Within PET-OMat-S (machine-learned potential), RuAl2 [No. 139] is found to have an atomic volume of 14.0 Å³/atom.
Fe3Ni3AlSb [Amm2] (+0.75% biaxial strain in the (001) plane) was studied in SevenNet-l3i5 (machine-learned potential), where its atomic volume equals 12.7 Å³/atom.
CoCuAl [No. 74] (P = 4 GPa) was studied in PBEsol, where its atomic volume equals 11.9 Å³/atom.
Mg6SiO8 [No. 186] was studied in PBEsol, where its atomic volume equals 13.9 Å³/atom.
Within r2SCAN, antiperovskite Mn3PdN (remark: not the ground state; doubtful) is found to have an atomic volume of 12.8 Å³/atom. Experiment gives Mn3PdN (Pm-3m) a volume of 12.60 Å³/atom (diffraction).
Within PBE, AgIn2 [No. 139] is found to have an atomic volume of 23.2 Å³/atom. Experiment gives AgIn2 (I4/mcm) a volume of 22.17 Å³/atom (diffraction).
Within rev-vdW-DF2, Ge2BiSb3Te8 [No. 160] (+1.5% equibiaxial strain in (0001)) is found to have an atomic volume of 32.0 Å³/atom.
Within PET-OMat-S (machine-learned potential), Rb5AgTe3 [No. 189] is found to have an atomic volume of 50.3 Å³/atom.